Calculated properties

HSE predicts that Ni2AlSi2 (P-3m1) has a stiffness matrix element C33 of 331.0 GPa, a stiffness matrix element C44 of 50.95 GPa, a VRH Poisson's ratio of 0.328, a longitudinal acoustic velocity (polycrystalline average) of 6.931 km s⁻¹, a v_t (polycrystal) of 3.505 km s⁻¹ and a Debye temperature from elastic constants of 504.3 K. GGA-PBEsol predicts that indium arsenate (I-4) has a stiffness matrix element C33 of 14.62 GPa, a stiffness matrix element C44 of 6.78 GPa, a VRH Poisson's ratio of 0.318, a longitudinal acoustic velocity (polycrystalline average) of 2.507 km s⁻¹, a v_t (polycrystal) of 1.296 km s⁻¹ and a Debye temperature from elastic constants of 162.1 K. GGA-PBEsol predicts that Zn3S2Te (I-4m2) has a stiffness matrix element C33 of 88.77 GPa, a stiffness matrix element C44 of 38.54 GPa, a VRH Poisson's ratio of 0.310, a longitudinal acoustic velocity (polycrystalline average) of 4.669 km s⁻¹, a v_t (polycrystal) of 2.450 km s⁻¹ and a Debye temperature from elastic constants of 291.7 K. HSE gives Li2Ni3Si (R-3m) a stiffness matrix element C33 of 224.3 GPa, a stiffness matrix element C44 of 60.08 GPa, a VRH Poisson's ratio of 0.275, a longitudinal acoustic velocity (polycrystalline average) of 6.287 km s⁻¹, a v_t (polycrystal) of 3.504 km s⁻¹ and a Debye temperature from elastic constants of 505.1 K. GGA-PBEsol gives BaAg2AuZn (I4mm) a stiffness matrix element C33 of 90.54 GPa, a stiffness matrix element C44 of 22.07 GPa, an unscreened plasma energy averaged over polarisation directions of 4.833 eV, an in-plane Drude plasma frequency of 4.665 eV, a Drude plasma frequency for light polarized along c of 5.152 eV and a ⟨ρλ⟩ (orientational average) of 15.68 10⁻¹⁶ Ω m². GGA-PBEsol gives LiSbTe2 (R-3m) a stiffness matrix element C33 of 50.03 GPa, a stiffness matrix element C44 of 22.16 GPa, a VRH Poisson's ratio of 0.244, a longitudinal acoustic velocity (polycrystalline average) of 3.319 km s⁻¹, a v_t (polycrystal) of 1.932 km s⁻¹ and a Debye temperature from elastic constants of 211.9 K. HSE gives Ca2Pd3Ga (R-3m) a stiffness matrix element C33 of 170.1 GPa, a stiffness matrix element C44 of 22.16 GPa, a VRH Poisson's ratio of 0.322, a longitudinal acoustic velocity (polycrystalline average) of 4.437 km s⁻¹, a v_t (polycrystal) of 2.276 km s⁻¹ and a Debye temperature from elastic constants of 284.2 K. GGA-PBEsol predicts that MgY4Zn2Al (R-3m) has a stiffness matrix element C33 of 126.3 GPa, a stiffness matrix element C44 of 26.83 GPa, a VRH Poisson's ratio of 0.276, a longitudinal acoustic velocity (polycrystalline average) of 4.577 km s⁻¹, a v_t (polycrystal) of 2.547 km s⁻¹ and a Debye temperature from elastic constants of 296.0 K. GGA-PBEsol gives WCoAl5 (P4/mmm) a stiffness matrix element C33 of 259.0 GPa, a stiffness matrix element C44 of 85.40 GPa, a VRH Poisson's ratio of 0.292, a longitudinal acoustic velocity (polycrystalline average) of 6.214 km s⁻¹, a v_t (polycrystal) of 3.366 km s⁻¹ and a Debye temperature from elastic constants of 456.3 K. GGA-PBEsol predicts that Ta4Mo (R-3m) has a stiffness matrix element C33 of 337.3 GPa, a stiffness matrix element C44 of 81.76 GPa, a VRH Poisson's ratio of 0.346, a longitudinal acoustic velocity (polycrystalline average) of 4.496 km s⁻¹, a v_t (polycrystal) of 2.179 km s⁻¹ and a Debye temperature from elastic constants of 283.0 K. PBE0 gives MgCdHg2Se4 (I-42m) a stiffness matrix element C33 of 61.83 GPa, a stiffness matrix element C44 of 23.78 GPa, a VRH Poisson's ratio of 0.353, a longitudinal acoustic velocity (polycrystalline average) of 3.410 km s⁻¹, a v_t (polycrystal) of 1.626 km s⁻¹ and a Debye temperature from elastic constants of 178.3 K. GGA-PBEsol gives ZrNiAs (P63/mmc) a stiffness matrix element C33 of 206.4 GPa, a stiffness matrix element C44 of 89.05 GPa, a VRH Poisson's ratio of 0.292, a longitudinal acoustic velocity (polycrystalline average) of 5.859 km s⁻¹, a v_t (polycrystal) of 3.176 km s⁻¹ and a Debye temperature from elastic constants of 422.1 K. GGA-PBEsol gives Zr2Ta3Ir (R-3m) a stiffness matrix element C33 of 311.9 GPa, a stiffness matrix element C44 of 84.39 GPa, an unscreened plasma energy averaged over polarisation directions of 3.588 eV, an in-plane Drude plasma frequency of 3.359 eV, a Drude plasma frequency for light polarized along c of 4.007 eV and a ⟨ρλ⟩ (orientational average) of 18.77 10⁻¹⁶ Ω m². GGA-PBEsol predicts that Cs3RbN6Cl2 (P4) has a stiffness matrix element C33 of 33.09 GPa, a stiffness matrix element C44 of 4.76 GPa, a VRH Poisson's ratio of 0.307, a longitudinal acoustic velocity (polycrystalline average) of 2.773 km s⁻¹, a v_t (polycrystal) of 1.464 km s⁻¹ and a Debye temperature from elastic constants of 167.7 K. GAM gives V2Ru (P4/mmm) a stiffness matrix element C33 of 378.8 GPa, a stiffness matrix element C44 of 106.9 GPa, a VRH Poisson's ratio of 0.286, a longitudinal acoustic velocity (polycrystalline average) of 6.625 km s⁻¹, a v_t (polycrystal) of 3.627 km s⁻¹ and a Debye temperature from elastic constants of 506.5 K. r²SCAN gives In2GaP2Sb (P3m1) a stiffness matrix element C33 of 124.5 GPa, a stiffness matrix element C44 of 27.89 GPa, a VRH Poisson's ratio of 0.289, an empirical-model Hv of 4.398 GPa, a longitudinal acoustic velocity (polycrystalline average) of 4.440 km s⁻¹ and a v_t (polycrystal) of 2.419 km s⁻¹. GGA-PBEsol predicts that Mg3Hg3S4Se2 (P4mm) has a stiffness matrix element C33 of 105.2 GPa, a stiffness matrix element C44 of 27.81 GPa, a VRH Poisson's ratio of 0.311, a longitudinal acoustic velocity (polycrystalline average) of 4.190 km s⁻¹, a v_t (polycrystal) of 2.195 km s⁻¹ and a Debye temperature from elastic constants of 269.4 K. HSE gives CaPdAl6 (P4/mmm) a stiffness matrix element C33 of 110.9 GPa, a stiffness matrix element C44 of 52.57 GPa, a VRH Poisson's ratio of 0.291, a longitudinal acoustic velocity (polycrystalline average) of 6.304 km s⁻¹, a v_t (polycrystal) of 3.425 km s⁻¹ and a Debye temperature from elastic constants of 423.9 K. GGA-PBEsol gives Nb3Zn2 (I4/mmm) a stiffness matrix element C33 of 201.2 GPa, a stiffness matrix element C44 of 7.58 GPa, an unscreened plasma energy averaged over polarisation directions of 4.599 eV, an in-plane Drude plasma frequency of 4.546 eV, a Drude plasma frequency for light polarized along c of 4.705 eV and a ⟨ρλ⟩ (orientational average) of 10.10 10⁻¹⁶ Ω m². GGA-PBEsol predicts that HfIrGa5 (P4/mmm) has a stiffness matrix element C33 of 201.1 GPa, a stiffness matrix element C44 of 50.34 GPa, a VRH Poisson's ratio of 0.328, a longitudinal acoustic velocity (polycrystalline average) of 4.314 km s⁻¹, a v_t (polycrystal) of 2.182 km s⁻¹ and a Debye temperature from elastic constants of 285.0 K. GGA-PBEsol predicts that AgZn2GaO4 (I-42m) has a stiffness matrix element C33 of 138.3 GPa, a stiffness matrix element C44 of 23.59 GPa, a VRH Poisson's ratio of 0.420, a longitudinal acoustic velocity (polycrystalline average) of 5.179 km s⁻¹, a v_t (polycrystal) of 1.923 km s⁻¹ and a Debye temperature from elastic constants of 279.9 K. GGA-PBEsol predicts that YPt5Al2 (I4/mmm) has a stiffness matrix element C33 of 266.1 GPa, a stiffness matrix element C44 of 94.16 GPa, a VRH Poisson's ratio of 0.325, a longitudinal acoustic velocity (polycrystalline average) of 4.480 km s⁻¹, a v_t (polycrystal) of 2.280 km s⁻¹ and a Debye temperature from elastic constants of 305.0 K. r²SCAN predicts that La2Pd2PSbO2 (P4mm) has a stiffness matrix element C33 of 89.27 GPa, a stiffness matrix element C44 of 36.05 GPa, a VRH Poisson's ratio of 0.315, a longitudinal acoustic velocity (polycrystalline average) of 4.280 km s⁻¹, a v_t (polycrystal) of 2.226 km s⁻¹ and a Debye temperature from elastic constants of 276.3 K. In experiments on BaIr2As2 (I4/mmm), the Debye temperature is 202 K (polycrystal, calorimetric, T³ term of the heat capacity). GGA-PBEsol predicts that BaIr2As2 (I4/mmm) has a stiffness matrix element C33 of 108.3 GPa, a stiffness matrix element C44 of 28.59 GPa, a VRH Poisson's ratio of 0.295, a longitudinal acoustic velocity (polycrystalline average) of 3.826 km s⁻¹, a v_t (polycrystal) of 2.062 km s⁻¹ and a Debye temperature from elastic constants of 249.1 K.